Relaxed structures from a DFT study of Cu on Nb's site in LiNbO3 (R3c)

They can include metastable forms and reference structures, such as a clean host or a free molecule. Learned potentials proposed many of the starting structures, and made any amorphous part.

A periodic cell (CuLi16Nb15O48, charge -3, net moment 1 μB), relaxed in HSE06 with forces of up to 0.19 eV/Å left:
80
Lattice="-5.1376 -8.8986 0 -10.2753 0 0 -5.1376 -2.9662 -9.2559" pbc="T T T"
Li -5.112 -2.939 -9.072
Nb -17.951 -10.344 -8.578
Nb -12.833 -10.389 -8.538
Nb -15.404 -5.916 -8.538
Nb -10.272 -5.931 -8.518
O -9.285 -10.468 -7.8
O -14.487 -10.589 -7.666
O -17.298 -8.823 -7.681
O -12.219 -8.839 -7.673
O -14.412 -7.253 -7.662
O -9.294 -7.26 -7.655
O -11.91 -6.122 -7.65
O -6.782 -6.149 -7.675
O -14.781 -4.434 -7.674
O -11.818 -2.785 -7.675
O -9.612 -4.424 -7.649
O -6.72 -2.75 -7.643
Li -15.406 -8.896 -6.976
Li -10.309 -9.043 -6.914
Li -7.567 -4.419 -6.898
Li -12.937 -4.32 -6.91
Cu -5.125 -2.964 -6.29
Nb -12.846 -7.403 -6.225
Nb -7.721 -7.418 -6.226
Nb -10.279 -2.973 -6.232
O -13.845 -8.742 -5.351
O -11.226 -7.602 -5.352
O -8.411 -5.951 -5.35
O -11.264 -4.28 -5.366
O -16.06 -10.34 -5.348
O -10.872 -10.254 -5.301
O -8.663 -8.753 -5.343
O -16.348 -7.624 -5.335
O -13.516 -5.926 -5.332
O -6.299 -4.437 -5.284
O -13.721 -3.236 -5.3
O -8.664 -3.148 -5.324
Li -12.777 -10.405 -4.715
Li -5.162 -5.907 -4.68
Li -12.885 -1.527 -4.709
Li -10.294 -5.933 -4.571
Nb -10.32 -9.009 -3.972
Nb -7.586 -4.458 -3.97
Nb -12.926 -4.351 -3.972
Nb -15.415 -8.901 -3.911
O -9.666 -7.396 -3.071
O -11.857 -5.724 -3.075
O -9.357 -4.7 -3.073
O -11.947 -9.121 -3.016
O -6.771 -9.096 -3.021
O -14.766 -7.394 -3.028
O -6.714 -5.803 -2.961
O -4.243 -4.657 -3.017
O -12.198 -2.902 -3.003
O -7.063 -2.927 -3.001
O -9.303 -1.324 -3.019
O -4.136 -1.327 -2.99
Li -12.788 -7.358 -2.354
Li -7.782 -7.404 -2.331
Li -10.253 -3.047 -2.346
Li -5.142 -2.968 -2.31
Nb -10.265 -5.914 -1.725
Nb -5.146 -5.937 -1.597
Nb -7.704 -1.473 -1.605
Nb -2.558 -1.486 -1.596
O -11.291 -7.233 -0.792
O -8.651 -6.172 -0.75
O -13.756 -6.105 -0.768
O -10.88 -4.396 -0.758
O -13.476 -8.872 -0.719
O -8.343 -8.87 -0.71
O -6.115 -7.252 -0.694
O -5.776 -4.412 -0.702
O -8.698 -2.796 -0.717
O -3.564 -2.798 -0.707
O -11.214 -1.672 -0.692
O -6.069 -1.695 -0.705
Li -10.292 -8.844 -0.045
Li -7.74 -4.486 -0.041
Li -12.78 -4.447 -0.042

A periodic cell (CuLi16Nb15O48, charge -4), relaxed in HSE06 with forces of up to 0.13 eV/Å left:
80
Lattice="-5.1376 -8.8986 0 -10.2753 0 0 -5.1376 -2.9662 -9.2559" pbc="T T T"
Li -5.143 -2.97 -8.985
Nb -17.976 -10.362 -8.558
Nb -12.866 -10.377 -8.559
Nb -15.403 -5.953 -8.558
Nb -10.274 -5.93 -8.517
O -9.303 -10.486 -7.775
O -14.713 -4.494 -7.78
O -6.814 -2.806 -7.781
O -14.521 -10.577 -7.675
O -17.31 -8.832 -7.675
O -12.216 -8.836 -7.665
O -14.412 -7.288 -7.667
O -6.792 -6.163 -7.668
O -11.915 -6.114 -7.651
O -11.819 -2.796 -7.664
O -9.306 -7.262 -7.646
O -9.61 -4.425 -7.65
Li -15.415 -8.903 -6.981
Li -10.328 -9.078 -6.903
Li -7.522 -4.41 -6.91
Li -12.967 -4.319 -6.911
Nb -12.84 -7.404 -6.229
Nb -7.721 -7.415 -6.23
Nb -10.272 -2.976 -6.229
Cu -5.138 -2.981 -6.172
O -16.051 -10.344 -5.339
O -10.974 -10.14 -5.288
O -13.844 -8.732 -5.339
O -8.669 -8.748 -5.342
O -16.35 -7.625 -5.331
O -11.229 -7.55 -5.337
O -13.52 -5.918 -5.341
O -8.4 -5.946 -5.346
O -6.287 -4.437 -5.293
O -11.2 -4.305 -5.346
O -13.561 -3.223 -5.293
O -8.643 -3.131 -5.337
Li -12.803 -10.387 -4.683
Li -5.156 -5.89 -4.671
Li -12.869 -1.514 -4.675
Li -10.272 -5.933 -4.551
Nb -10.335 -9.013 -3.981
Nb -7.58 -4.438 -3.981
Nb -12.913 -4.339 -3.981
Nb -15.412 -8.896 -3.914
O -9.642 -7.365 -3.077
O -11.828 -5.757 -3.075
O -9.345 -4.674 -3.08
O -11.938 -9.089 -2.966
O -6.77 -9.095 -3.029
O -14.761 -7.391 -3.026
O -6.706 -5.79 -2.968
O -4.241 -4.654 -3.023
O -12.18 -2.914 -2.968
O -7.043 -2.901 -3.016
O -9.296 -1.317 -3.022
O -4.133 -1.349 -3.018
Li -7.795 -7.39 -2.33
Li -12.781 -7.35 -2.327
Li -10.253 -3.059 -2.331
Li -5.136 -2.968 -2.332
Nb -10.277 -5.935 -1.753
Nb -5.148 -5.93 -1.598
Nb -7.704 -1.477 -1.6
Nb -2.569 -1.487 -1.597
O -8.389 -8.857 -0.763
O -11.293 -7.233 -0.777
O -8.638 -6.164 -0.775
O -13.755 -6.109 -0.759
O -10.886 -4.396 -0.779
O -8.687 -2.829 -0.756
O -13.483 -8.878 -0.702
O -6.119 -7.241 -0.709
O -5.778 -4.407 -0.702
O -3.573 -2.801 -0.702
O -11.229 -1.679 -0.7
O -6.07 -1.693 -0.697
Li -10.306 -8.83 -0.039
Li -12.77 -4.46 -0.042
Li -7.748 -4.505 -0.042

A periodic cell (CuLi16Nb15O48), relaxed in HSE06 with forces of up to 0.13 eV/Å left:
80
Lattice="-5.1376 -8.8986 0 -10.2753 0 0 -5.1376 -2.9662 -9.2559" pbc="T T T"
Li -12.806 -7.399 -9.242
Nb -17.961 -10.32 -8.611
Nb -15.431 -5.947 -8.553
Nb -10.255 -5.909 -8.554
Nb -12.808 -10.417 -8.484
O -9.315 -10.458 -7.878
O -14.705 -4.394 -7.759
O -17.32 -8.813 -7.678
O -14.408 -7.235 -7.65
O -9.253 -7.246 -7.697
O -11.893 -6.181 -7.662
O -11.84 -2.782 -7.712
O -14.477 -10.59 -7.635
O -12.185 -8.886 -7.6
O -6.761 -6.12 -7.627
O -9.668 -4.417 -7.627
O -6.717 -2.818 -7.575
Li -10.201 -8.882 -7.159
Li -12.774 -4.487 -7.131
Li -15.428 -8.883 -6.958
Li -7.699 -4.439 -6.869
Cu -5.148 -3.187 -6.591
Nb -10.344 -2.915 -6.255
Nb -12.847 -7.418 -6.224
Nb -7.735 -7.415 -6.239
O -16.08 -10.295 -5.358
O -8.763 -8.772 -5.376
O -13.49 -5.859 -5.371
O -11.504 -4.166 -5.395
O -13.866 -8.714 -5.345
O -11.224 -7.705 -5.323
O -16.394 -7.625 -5.32
O -8.489 -5.989 -5.336
O -6.358 -4.524 -5.308
O -8.776 -3.214 -5.305
O -3.885 -2.793 -5.295
O -5.089 -2.195 -5.092
Li -5.171 -5.913 -4.664
Li -7.637 -10.263 -4.595
Li -10.288 -5.808 -4.609
Li -7.957 -1.539 -4.491
Nb -7.608 -4.507 -3.995
Nb -15.425 -8.857 -3.905
Nb -10.173 -8.808 -3.875
Nb -12.848 -4.521 -3.87
O -11.857 -9.226 -3.175
O -4.269 -4.643 -3.089
O -12.265 -2.931 -3.06
O -7.118 -2.947 -3.052
O -9.29 -1.304 -3.054
O -6.776 -9.104 -3.02
O -14.774 -7.362 -3.037
O -9.58 -7.381 -2.958
O -11.879 -5.792 -3.038
O -9.436 -4.744 -3.047
O -4.103 -1.252 -2.961
O -6.751 -5.811 -2.936
Li -5.163 -2.94 -2.45
Li -10.262 -2.987 -2.419
Li -12.804 -7.445 -2.286
Li -7.645 -7.417 -2.216
Nb -5.156 -5.915 -1.597
Nb -10.179 -5.837 -1.577
Nb -7.689 -1.52 -1.629
Nb -2.56 -1.478 -1.575
O -13.41 -8.843 -0.827
O -11.246 -7.207 -0.804
O -13.743 -6.088 -0.807
O -8.314 -8.842 -0.681
O -6.126 -7.238 -0.676
O -10.931 -4.359 -0.697
O -5.768 -4.405 -0.708
O -8.684 -2.799 -0.718
O -3.549 -2.788 -0.693
O -11.192 -1.682 -0.727
O -6.056 -1.704 -0.726
O -8.615 -6.108 -0.635
Li -15.309 -8.865 -0.041
Li -10.302 -8.835 -0.047
Li -2.58 -4.449 -0.006

A periodic cell (CuLi16Nb15O48, charge +2, net moment 2 μB), relaxed in HSE06 with forces of up to 0.23 eV/Å left:
80
Lattice="-5.1376 -8.8986 0 -10.2753 0 0 -5.1376 -2.9662 -9.2559" pbc="T T T"
Li -12.808 -7.392 -9.253
Nb -15.4 -5.963 -8.557
Nb -10.267 -5.931 -8.563
Nb -18.037 -10.393 -8.549
Nb -12.864 -10.396 -8.519
O -9.436 -10.632 -7.771
O -17.403 -8.861 -7.65
O -14.384 -7.258 -7.656
O -9.241 -7.218 -7.666
O -11.891 -6.228 -7.67
O -14.639 -4.45 -7.747
O -9.728 -4.398 -7.656
O -6.819 -2.915 -7.717
O -14.514 -10.595 -7.643
O -12.171 -8.939 -7.583
O -6.722 -6.104 -7.612
O -11.913 -2.788 -7.632
Li -10.227 -8.847 -7.147
Li -12.77 -4.553 -7.093
Li -7.853 -4.442 -7.005
Li -15.413 -8.891 -6.949
Cu -5.239 -3.136 -6.765
Nb -12.842 -7.435 -6.222
Nb -7.681 -7.421 -6.243
Nb -10.332 -2.917 -6.234
O -6.048 -4.367 -5.454
O -8.317 -5.853 -5.372
O -8.706 -3.215 -5.353
O -16.072 -10.317 -5.335
O -13.851 -8.731 -5.346
O -8.723 -8.676 -5.308
O -11.195 -7.715 -5.324
O -16.344 -7.634 -5.346
O -13.427 -5.866 -5.35
O -11.431 -4.211 -5.349
O -4.098 -2.539 -5.233
O -5.208 -1.881 -5.189
Li -10.261 -5.91 -4.796
Li -15.328 -5.927 -4.614
Li -7.619 -10.209 -4.462
Li -7.92 -1.54 -4.52
Nb -15.402 -8.866 -3.905
Nb -7.796 -4.486 -3.901
Nb -10.185 -8.772 -3.826
Nb -12.754 -4.573 -3.821
O -11.856 -9.171 -3.115
O -4.218 -4.65 -3.123
O -12.253 -2.949 -3.059
O -7.066 -2.93 -3.138
O -9.261 -1.304 -3.052
O -6.744 -9.113 -3.01
O -14.765 -7.353 -3.038
O -11.833 -5.85 -2.954
O -6.721 -5.744 -3.049
O -9.387 -4.658 -3.003
O -4.09 -1.23 -2.964
O -9.574 -7.314 -2.944
Li -5.123 -2.965 -2.359
Li -12.867 -7.483 -2.269
Li -7.627 -7.416 -2.259
Li -10.298 -2.913 -2.314
Nb -5.154 -5.917 -1.616
Nb -7.681 -1.519 -1.632
Nb -2.571 -1.482 -1.563
Nb -10.252 -5.935 -1.492
O -13.424 -8.858 -0.793
O -8.681 -2.817 -0.755
O -8.339 -8.854 -0.705
O -11.259 -7.25 -0.667
O -6.164 -7.217 -0.743
O -13.792 -6.145 -0.732
O -10.938 -4.407 -0.684
O -5.764 -4.396 -0.742
O -3.552 -2.807 -0.696
O -11.179 -1.716 -0.745
O -6.056 -1.719 -0.741
O -8.621 -6.112 -0.637
Li -15.373 -8.896 -0.262
Li -2.609 -4.476 -0.003
Li -5.15 -0.018 0

A periodic cell (CuLi16Nb15O48, charge +4), relaxed in HSE06 with forces of up to 0.24 eV/Å left:
80
Lattice="-5.1376 -8.8986 0 -10.2753 0 0 -5.1376 -2.9662 -9.2559" pbc="T T T"
Li -12.815 -7.305 -9.237
Li -10.216 -3 -9.223
Nb -17.948 -10.372 -8.583
Nb -12.848 -10.303 -8.595
Nb -15.473 -6.021 -8.589
Nb -10.281 -5.913 -8.571
O -14.554 -4.351 -7.951
O -9.525 -10.532 -7.785
O -6.615 -2.899 -7.777
O -9.22 -7.17 -7.656
O -11.888 -6.236 -7.652
O -14.43 -10.647 -7.643
O -17.426 -8.857 -7.636
O -12.169 -8.94 -7.569
O -14.413 -7.225 -7.636
O -9.725 -4.387 -7.644
O -11.941 -2.762 -7.591
O -6.715 -6.04 -7.539
Li -10.242 -8.739 -7.059
Li -12.732 -4.562 -7.05
Li -7.831 -4.436 -7.031
Li -15.424 -8.905 -6.912
Cu -5.066 -3.034 -6.934
Nb -12.87 -7.437 -6.208
Nb -7.72 -7.397 -6.205
Nb -10.292 -2.931 -6.218
O -11.377 -4.24 -5.357
O -5.762 -4.063 -5.391
O -3.841 -3.04 -5.382
O -16.059 -10.328 -5.348
O -13.874 -8.73 -5.336
O -8.809 -8.7 -5.345
O -11.206 -7.714 -5.317
O -16.38 -7.631 -5.333
O -13.432 -5.884 -5.332
O -8.312 -5.832 -5.323
O -8.651 -3.216 -5.332
Li -10.311 -5.905 -5.038
O -5.108 -2.968 -4.864
Li -7.701 -10.277 -4.573
Li -15.339 -6.008 -4.559
Li -7.941 -1.486 -4.496
Nb -15.443 -8.878 -3.898
Nb -10.189 -8.697 -3.804
Nb -12.758 -4.568 -3.839
Nb -7.878 -4.437 -3.827
O -11.866 -9.138 -3.105
O -6.714 -5.681 -3.091
O -4.185 -4.694 -3.059
O -12.272 -2.947 -3.09
O -7.12 -2.897 -3.068
O -4.149 -1.263 -3.079
O -6.798 -9.122 -3.03
O -14.815 -7.358 -3.033
O -9.285 -1.281 -3.019
O -9.533 -7.289 -2.88
O -11.821 -5.84 -2.924
O -9.423 -4.586 -2.885
Li -12.924 -7.48 -2.369
Li -5.145 -2.953 -2.363
Li -10.355 -2.837 -2.353
Li -7.571 -7.404 -2.347
Nb -5.15 -5.875 -1.612
Nb -2.61 -1.485 -1.606
Nb -7.671 -1.449 -1.619
Nb -10.282 -5.921 -1.502
O -13.428 -8.785 -0.813
O -6.211 -7.203 -0.797
O -11.24 -1.763 -0.78
O -8.329 -8.879 -0.675
O -13.823 -6.131 -0.685
O -5.8 -4.378 -0.729
O -3.611 -2.804 -0.738
O -6.072 -1.665 -0.708
O -11.248 -7.241 -0.606
O -8.651 -6.077 -0.592
O -10.98 -4.415 -0.623
O -8.705 -2.727 -0.649
Li -15.426 -8.909 -0.39
Li -2.695 -4.459 -0.013

A periodic cell (CuLi16Nb15O48, charge +4), relaxed in HSE06 with forces of up to 0.20 eV/Å left:
80
Lattice="-5.1376 -8.8986 0 -10.2753 0 0 -5.1376 -2.9662 -9.2559" pbc="T T T"
Li -12.783 -7.335 -9.241
Li -10.226 -3.006 -9.236
Nb -17.977 -10.357 -8.56
Nb -12.865 -10.312 -8.598
Nb -15.449 -6.095 -8.602
Nb -10.284 -5.912 -8.581
O -6.611 -2.878 -7.894
O -9.514 -10.425 -7.817
O -14.475 -4.524 -7.834
O -14.457 -10.647 -7.646
O -12.177 -8.95 -7.57
O -17.407 -8.83 -7.641
O -14.415 -7.314 -7.64
O -9.203 -7.136 -7.65
O -11.878 -6.259 -7.646
O -9.738 -4.385 -7.646
O -11.964 -2.749 -7.573
O -6.671 -6.015 -7.529
Li -10.242 -8.705 -7.092
Li -7.822 -4.444 -7.124
Li -12.687 -4.582 -7.002
Li -15.433 -8.92 -6.901
Cu -5.16 -2.809 -6.92
Nb -12.883 -7.455 -6.209
Nb -7.692 -7.395 -6.207
Nb -10.29 -2.915 -6.23
O -13.444 -5.87 -5.352
O -11.359 -4.26 -5.358
O -5.875 -3.795 -5.431
O -3.959 -2.819 -5.433
O -16.068 -10.326 -5.344
O -13.863 -8.746 -5.318
O -8.788 -8.667 -5.332
O -11.211 -7.729 -5.327
O -16.359 -7.629 -5.32
Li -10.277 -5.929 -5.26
O -8.294 -5.819 -5.337
O -8.661 -3.204 -5.332
O -5.001 -3.161 -4.658
Li -7.713 -10.244 -4.529
Li -15.314 -6.075 -4.514
Li -7.946 -1.5 -4.463
Nb -15.441 -8.895 -3.894
Nb -10.199 -8.693 -3.797
Nb -12.687 -4.614 -3.829
Nb -7.901 -4.434 -3.826
O -11.87 -9.132 -3.08
O -6.684 -5.655 -3.125
O -4.135 -4.747 -3.071
O -12.268 -2.971 -3.085
O -7.135 -2.891 -3.062
O -4.153 -1.262 -3.088
O -6.799 -9.134 -3.023
O -14.816 -7.385 -3.021
O -9.296 -1.296 -3.004
O -9.513 -7.303 -2.869
O -11.803 -5.904 -2.926
O -9.432 -4.594 -2.882
Li -12.935 -7.489 -2.312
Li -7.562 -7.394 -2.345
Li -10.351 -2.858 -2.332
Li -5.15 -2.933 -2.283
Nb -5.137 -5.871 -1.625
Nb -7.696 -1.458 -1.599
Nb -2.597 -1.49 -1.599
Nb -10.277 -5.957 -1.493
O -13.468 -8.812 -0.764
O -6.224 -7.18 -0.824
O -11.24 -1.765 -0.761
O -8.344 -8.883 -0.685
O -13.802 -6.127 -0.721
O -11.002 -4.437 -0.652
O -5.787 -4.367 -0.743
O -8.721 -2.752 -0.659
O -3.62 -2.805 -0.749
O -6.083 -1.669 -0.705
O -11.254 -7.261 -0.608
O -8.638 -6.071 -0.61
Li -15.504 -8.862 -0.429
Li -2.704 -4.465 -0.043

A periodic cell (CuLi16Nb15O48, charge -1, net moment 1 μB), relaxed in HSE06 with forces of up to 0.32 eV/Å left:
80
Lattice="-5.1376 -8.8986 0 -10.2753 0 0 -5.1376 -2.9662 -9.2559" pbc="T T T"
Li -10.268 -11.832 -9.155
Nb -17.992 -10.379 -8.543
Nb -12.832 -10.417 -8.538
Nb -15.407 -5.923 -8.529
Nb -10.27 -5.915 -8.539
O -14.489 -10.604 -7.674
O -9.329 -10.616 -7.651
O -17.351 -8.856 -7.662
O -12.184 -8.897 -7.658
O -14.4 -7.259 -7.666
O -9.26 -7.24 -7.678
O -11.896 -6.171 -7.657
O -6.762 -6.156 -7.656
O -9.629 -4.417 -7.655
O -11.831 -2.789 -7.688
O -6.707 -2.809 -7.671
O -14.777 -4.432 -7.624
Li -15.425 -8.914 -6.962
Li -10.219 -8.942 -7.004
Li -12.887 -4.373 -6.886
Li -7.6 -4.423 -6.888
Cu -5.122 -3.054 -6.381
Nb -12.855 -7.447 -6.242
Nb -7.722 -7.419 -6.231
Nb -10.274 -2.956 -6.233
O -16.07 -10.341 -5.359
O -13.865 -8.753 -5.363
O -8.733 -8.749 -5.374
O -11.205 -7.741 -5.362
O -8.358 -5.913 -5.353
O -11.28 -4.274 -5.382
O -10.986 -10.452 -5.304
O -16.359 -7.63 -5.343
O -13.456 -5.965 -5.326
O -6.188 -4.302 -5.336
O -13.771 -3.271 -5.338
O -8.666 -3.163 -5.328
Li -5.139 -5.884 -4.696
Li -2.654 -1.542 -4.739
Li -10.274 -5.852 -4.574
Li -7.773 -1.504 -4.594
Nb -12.903 -4.371 -3.972
Nb -7.597 -4.422 -3.974
Nb -15.427 -8.889 -3.914
Nb -10.262 -8.865 -3.89
O -11.81 -5.716 -3.078
O -9.301 -4.675 -3.054
O -4.158 -1.328 -3.056
O -11.903 -9.094 -3.017
O -6.778 -9.097 -3.026
O -14.776 -7.389 -3.03
O -9.607 -7.38 -3.027
O -6.696 -5.768 -3.019
O -4.203 -4.682 -3.015
O -12.205 -2.9 -3.035
O -7.061 -2.897 -3.029
O -9.275 -1.309 -3.044
Li -10.244 -2.99 -2.378
Li -7.701 -7.384 -2.285
Li -12.804 -7.338 -2.323
Li -5.131 -2.967 -2.317
Nb -10.281 -5.86 -1.637
Nb -5.147 -5.928 -1.602
Nb -7.709 -1.464 -1.599
Nb -2.551 -1.487 -1.607
O -11.296 -7.196 -0.759
O -13.484 -8.853 -0.718
O -8.351 -8.858 -0.74
O -6.151 -7.246 -0.726
O -13.798 -6.144 -0.705
O -8.663 -6.134 -0.715
O -10.916 -4.364 -0.727
O -5.776 -4.406 -0.727
O -8.709 -2.773 -0.711
O -3.575 -2.786 -0.732
O -11.22 -1.673 -0.693
O -6.079 -1.689 -0.706
Li -10.292 -8.842 -0.026
Li -7.71 -4.461 -0.025
Li -12.841 -4.448 -0.011

A periodic cell (CuLi16Nb15O48, charge -1, net moment 3 μB), relaxed in HSE06 with forces of up to 0.16 eV/Å left:
80
Lattice="-5.1376 -8.8986 0 -10.2753 0 0 -5.1376 -2.9662 -9.2559" pbc="T T T"
Li -5.134 -2.938 -9.152
Nb -17.998 -10.379 -8.54
Nb -12.834 -10.41 -8.538
Nb -15.404 -5.922 -8.528
Nb -10.274 -5.911 -8.539
O -14.489 -10.605 -7.674
O -17.35 -8.856 -7.663
O -12.187 -8.889 -7.661
O -14.399 -7.261 -7.666
O -9.261 -7.236 -7.68
O -11.896 -6.168 -7.654
O -6.765 -6.16 -7.656
O -9.631 -4.415 -7.657
O -11.834 -2.789 -7.686
O -6.705 -2.796 -7.663
O -9.332 -10.604 -7.646
O -14.773 -4.44 -7.641
Li -15.425 -8.914 -6.963
Li -10.221 -8.916 -7.023
Li -12.895 -4.37 -6.884
Li -7.599 -4.421 -6.894
Cu -5.126 -3.054 -6.382
Nb -12.856 -7.445 -6.242
Nb -7.722 -7.416 -6.234
Nb -10.278 -2.955 -6.233
O -16.07 -10.34 -5.356
O -13.867 -8.751 -5.365
O -8.74 -8.752 -5.377
O -11.206 -7.748 -5.366
O -8.359 -5.919 -5.352
O -11.281 -4.273 -5.379
O -10.97 -10.51 -5.269
O -16.362 -7.632 -5.342
O -13.457 -5.962 -5.327
O -6.198 -4.317 -5.337
O -13.766 -3.263 -5.331
O -8.67 -3.167 -5.329
Li -5.138 -5.883 -4.695
Li -2.655 -1.537 -4.732
Li -10.277 -5.842 -4.572
Li -7.78 -1.506 -4.604
Nb -12.902 -4.37 -3.971
Nb -7.595 -4.426 -3.974
Nb -15.428 -8.886 -3.914
Nb -10.246 -8.843 -3.888
O -11.81 -5.72 -3.076
O -9.302 -4.679 -3.053
O -4.157 -1.318 -3.057
O -11.894 -9.102 -3.034
O -6.778 -9.096 -3.025
O -14.774 -7.389 -3.03
O -9.601 -7.371 -3.023
O -6.692 -5.77 -3.018
O -4.202 -4.679 -3.013
O -12.206 -2.9 -3.029
O -7.058 -2.901 -3.031
O -9.274 -1.306 -3.042
Li -10.243 -2.992 -2.38
Li -7.698 -7.383 -2.276
Li -12.798 -7.344 -2.328
Li -5.127 -2.962 -2.318
Nb -10.282 -5.859 -1.634
Nb -5.148 -5.926 -1.603
Nb -7.711 -1.467 -1.602
Nb -2.551 -1.484 -1.606
O -11.296 -7.201 -0.762
O -13.486 -8.857 -0.72
O -8.348 -8.859 -0.735
O -6.147 -7.246 -0.722
O -13.795 -6.144 -0.707
O -8.662 -6.141 -0.716
O -10.917 -4.367 -0.727
O -5.775 -4.405 -0.725
O -8.708 -2.781 -0.72
O -3.578 -2.785 -0.735
O -11.22 -1.677 -0.693
O -6.081 -1.686 -0.708
Li -10.291 -8.84 -0.025
Li -7.711 -4.465 -0.027
Li -12.843 -4.447 -0.01

A periodic cell (CuLi16Nb15O48, charge +1, net moment 1 μB), relaxed in HSE06 with forces of up to 0.43 eV/Å left:
80
Lattice="-5.1376 -8.8986 0 -10.2753 0 0 -5.1376 -2.9662 -9.2559" pbc="T T T"
Li -7.73 -7.446 -9.247
Nb -18.027 -10.393 -8.567
Nb -15.421 -5.984 -8.554
Nb -10.252 -5.919 -8.552
Nb -12.865 -10.384 -8.515
O -9.401 -10.677 -7.758
O -14.523 -10.581 -7.655
O -17.4 -8.883 -7.656
O -14.393 -7.272 -7.662
O -9.265 -7.254 -7.685
O -11.897 -6.218 -7.67
O -6.765 -6.182 -7.659
O -14.698 -4.488 -7.699
O -6.83 -2.889 -7.707
O -11.88 -2.81 -7.691
O -12.165 -8.932 -7.578
O -9.69 -4.42 -7.631
Li -10.209 -8.895 -7.168
Li -12.793 -4.537 -7.108
Li -15.436 -8.885 -6.948
Li -7.747 -4.476 -6.914
Cu -5.311 -3.19 -6.687
Nb -12.832 -7.417 -6.217
Nb -7.72 -7.422 -6.239
Nb -10.343 -2.905 -6.246
O -13.458 -5.856 -5.363
O -8.403 -5.931 -5.373
O -6.269 -4.338 -5.424
O -11.477 -4.18 -5.372
O -16.089 -10.303 -5.349
O -13.859 -8.722 -5.348
O -8.751 -8.737 -5.34
O -11.22 -7.71 -5.305
O -16.368 -7.625 -5.342
O -8.764 -3.187 -5.321
O -4.109 -2.632 -5.191
O -5.186 -1.919 -5.161
Li -5.142 -5.833 -4.716
Li -10.202 -5.793 -4.628
Li -7.603 -10.203 -4.455
Li -7.952 -1.514 -4.507
Nb -7.614 -4.458 -4.013
Nb -15.395 -8.84 -3.911
Nb -10.174 -8.785 -3.838
Nb -12.77 -4.556 -3.834
O -11.85 -9.19 -3.127
O -6.679 -5.768 -3.051
O -9.338 -4.726 -3.069
O -4.207 -4.635 -3.094
O -12.236 -2.945 -3.052
O -7.084 -2.923 -3.079
O -9.265 -1.292 -3.056
O -6.746 -9.108 -3.019
O -14.743 -7.36 -3.027
O -11.821 -5.834 -2.997
O -4.081 -1.246 -2.968
O -9.551 -7.353 -2.934
Li -10.234 -2.975 -2.396
Li -7.607 -7.406 -2.263
Li -5.112 -2.951 -2.327
Li -12.816 -7.467 -2.246
Nb -10.192 -5.883 -1.558
Nb -5.151 -5.918 -1.619
Nb -7.685 -1.519 -1.63
Nb -2.556 -1.474 -1.56
O -13.429 -8.852 -0.804
O -8.337 -8.846 -0.709
O -11.251 -7.203 -0.732
O -6.152 -7.218 -0.727
O -13.789 -6.14 -0.726
O -10.92 -4.383 -0.732
O -5.762 -4.398 -0.741
O -8.686 -2.805 -0.737
O -3.551 -2.798 -0.695
O -11.181 -1.692 -0.718
O -6.056 -1.713 -0.73
O -8.598 -6.094 -0.642
Li -15.36 -8.902 -0.164
Li -10.309 -8.865 -0.031
Li -7.656 -4.408 -0.003

A periodic cell (CuLi16Nb15O48, charge +4, net moment 2 μB), relaxed in DD-RSH-CAM with forces of up to 0.26 eV/Å left:
80
Lattice="-5.1376 -8.8986 0 -10.2753 0 0 -5.1376 -2.9662 -9.2559" pbc="T T T"
Li -10.31 -3.006 -9.218
Nb -12.982 -10.213 -8.678
Nb -15.456 -6.127 -8.634
Nb -10.269 -5.923 -8.573
Nb -18.012 -10.339 -8.544
O -9.391 -10.48 -7.792
O -14.497 -10.608 -7.661
O -14.4 -7.28 -7.659
O -9.206 -7.15 -7.653
O -14.408 -4.603 -7.703
O -6.883 -2.93 -7.694
O -12.184 -9.015 -7.551
O -17.393 -8.799 -7.645
O -11.858 -6.295 -7.648
O -6.662 -6.061 -7.563
O -9.777 -4.408 -7.626
O -11.89 -2.73 -7.632
Li -10.231 -8.792 -7.178
Li -12.591 -4.578 -7.027
Li -7.91 -4.539 -7.03
Cu -5.101 -3.013 -6.991
Li -15.453 -8.889 -6.9
Nb -12.858 -7.461 -6.2
Nb -7.688 -7.424 -6.222
Nb -10.315 -2.885 -6.247
O -8.257 -5.81 -5.371
O -11.412 -4.208 -5.383
O -16.075 -10.318 -5.336
O -13.881 -8.731 -5.323
O -8.778 -8.655 -5.314
O -11.21 -7.729 -5.316
O -16.367 -7.64 -5.319
O -13.411 -5.916 -5.34
Li -10.276 -5.891 -5.318
O -5.882 -3.842 -5.284
O -8.701 -3.207 -5.344
O -3.902 -3.017 -5.23
O -5.037 -3.17 -4.568
Li -7.753 -10.25 -4.486
Li -15.296 -6.093 -4.492
Li -7.97 -1.515 -4.476
Nb -15.442 -8.896 -3.92
Nb -7.875 -4.438 -3.856
Nb -10.19 -8.685 -3.791
Nb -12.723 -4.535 -3.848
O -11.839 -9.14 -3.082
O -6.695 -5.651 -3.088
O -4.124 -4.784 -3.063
O -7.172 -2.884 -3.07
O -4.118 -1.21 -3.054
O -6.771 -9.153 -3
O -14.86 -7.401 -2.998
O -11.807 -5.83 -2.962
O -12.255 -2.965 -3.01
O -9.288 -1.262 -3.012
O -9.516 -7.288 -2.874
O -9.405 -4.599 -2.932
Li -7.546 -7.394 -2.406
Li -12.946 -7.474 -2.307
Li -10.284 -2.864 -2.347
Li -5.151 -2.871 -2.272
Nb -10.335 -5.943 -1.574
Nb -5.141 -5.867 -1.62
Nb -7.691 -1.48 -1.614
Nb -2.569 -1.455 -1.557
O -13.427 -8.819 -0.776
O -6.218 -7.175 -0.771
Li -15.373 -8.778 -0.744
O -8.336 -8.84 -0.686
O -11.253 -7.213 -0.668
O -13.805 -6.137 -0.745
O -10.991 -4.401 -0.688
O -5.759 -4.368 -0.739
O -3.596 -2.76 -0.72
O -8.746 -2.743 -0.726
O -11.225 -1.66 -0.656
O -6.093 -1.716 -0.709
O -8.675 -6.011 -0.624
Li -2.702 -4.467 -0.039
Li -7.652 -4.277 -0.05
